DFT results

According to G0W0 from r²SCAN, triclinic Na$_2$NiFeO$_4$ (P-1, triclinic) (start: r²SCAN) has a fundamental gap from single-shot GW on top of r²SCAN of 1.04 eV, a G0W0/r2SCAN lowest spin-allowed direct bandgap of 1.30 eV, a CBM exchange splitting ΔE$_{ex}$ (G₀W₀/r²SCAN) of 0.00 eV and an energy separation between the spin-up and spin-down valence band maxima in single-shot GW starting from r2SCAN of 0.00 eV.
At the r²SCAN+rVV10 level, SrIn2Te2Cl2 (P3m1) shows a ΔE$_f$ of -1.46 eV atom⁻¹.
At the PBE level, trigonal BaLuInBr$_6$ (P-31c, trigonal) shows a ΔE$_f$ of -1.71 eV atom⁻¹.
According to PBEsol, orthorhombic LiSmO$_2$ (Pnma, orthorhombic) (remark: 4f levels left out) has a calculated energy band gap of 2.52 eV.
At the PBEsol level, hexagonal Sc$_4$CoC$_2$O (P6$_3$/mmc, hexagonal) (remark: the magnetic order is undecided) shows a site magnetic moment (max.) of 0.81 Bohr magnetons, a saturation magnetic polarisation J$_s$ of 0.00 T, a magnitude of the spin polarisation P at the Fermi energy of 0.0 % and an energy of the lowest non-ferromagnetic order relative to the ferromagnetic state of -1 meV per magnetic atom.
At the r²SCAN+rVV10 level, BiPdO2Br (Cmcm) shows a net magnetic moment μ of 0.00 μB per atom.
At the r²SCANh level, orthorhombic Sr$_2$BN$_2$H (Cmcm, orthorhombic) shows a calculated smallest direct gap of 3.41 eV, a density ρ of 3.71 g/cm3 and an E$_{compound}$ − E$_{competing}$ phases of 47 meV per atom.
At the r²SCAN+U level, rhombohedral InCrF$_6$ (R-3, rhombohedral) shows an atomic volume of 13.1 Å^3/atom.
According to DD-r²SCANH with spin-orbit coupling, tetragonal Cu$_2$GaAlSe$_4$ (I-4, tetragonal) has a DD-r²SCANH E$_g$(min. direct) − E$_g$(fundamental) of 0.00 eV.
At the r²SCAN+U level, monoclinic Tl$_2$Mn(PO$_4$)$_2$(OH)$_2$ (P2$_1$/c, monoclinic) (remark: the magnetic order is undecided) shows a net magnetic moment μ of 0.00 μB per atom.
According to r²SCAN, triclinic Sr(NO$_2$)$_2$ (P1, triclinic) has an atomic volume of 15.1 Å^3/atom.
At the r²SCAN level, tetragonal CaTi$_4$O$_9$ (P4, tetragonal) shows an atomic volume of 11.2 Å^3/atom.
Measurements on TlV5S8 (C2) find a volume of 17.02 Å³/atom (diffraction). According to PBEsol, monoclinic TlV$_5$S$_8$ (C2/m, monoclinic) has an atomic volume of 15.8 Å^3/atom.
According to r²SCAN, hexagonal Ru$_2$OsCu (P-6m2, hexagonal) has a ΔE$_f$ of 0.04 eV atom⁻¹.
According to spin-polarised G0W0 from r²SCAN (with PBEsol+U's spin-orbit coupling added), monoclinic MnFeO$_3$ (Cc, monoclinic) (start: r²SCAN) has a r2SCAN+G0W0 band gap with SOC of 1.38 eV, an energy separation between spin-up and spin-down conduction band minima from single-shot GW on r2SCAN with SOC of 0.00 eV and an onset of unoccupied d states measured from the conduction band bottom (G0W0+SOC, r2SCAN starting point) of 0.00 eV.
According to r²SCAN+rVV10, orthorhombic BaInAlSe$_4$ (I222, orthorhombic) has an atomic volume of 29.7 Å^3/atom.
At the r²SCAN+rVV10 level, Tl2PbTe2 (R-3m) shows a compression modulus of 27 GPa.
At the r²SCAN+rVV10 level, orthorhombic Zn$_2$BeMoN$_4$ (Pna2$_1$, orthorhombic) shows a net magnetic moment μ of 0.00 μB per atom.
When ZnO (F-43m) is measured, the band gap is 3.27 eV (zinc blende). According to r²SCANh, B3 ZnO has a calculated energy band gap of 2.03 eV.
At the an independent-particle absorption spectrum (r²SCAN+rVV10, shifted to G0W0's gap) level, monoclinic Li$_2$In$_2$GeSe$_6$ (Cc, monoclinic) (gap: G0W0, wavelength: 589, thickness: 500) shows a calculated absorption onset relative to the band gap of 0.54 eV, a real part of the complex refractive index at 589 nm of 2.49 and a Δn at 589 nm of 0.067.
Measurements on Ni4B3 (orthorhombic, Pnma) find a formation enthalpy of -179.1 kJ/mol (298 K). At the PBE level, Ni4B3 (C2/c) shows a ΔE$_f$ of -0.28 eV atom⁻¹.
At the r²SCAN level, wolframite-type MgWO$_4$ shows a net magnetic moment μ of 0.00 μB per atom.
According to r²SCAN, orthorhombic Ba$_2$Ce$_2$O$_5$ (Ima2, orthorhombic) has a ΔE$_f$ of -3.21 eV atom⁻¹.
At the rev-vdW-DF2 level, monoclinic Mg$_2$(OH)$_3$Cl (Pm, monoclinic) shows a density ρ of 2.27 g/cm3.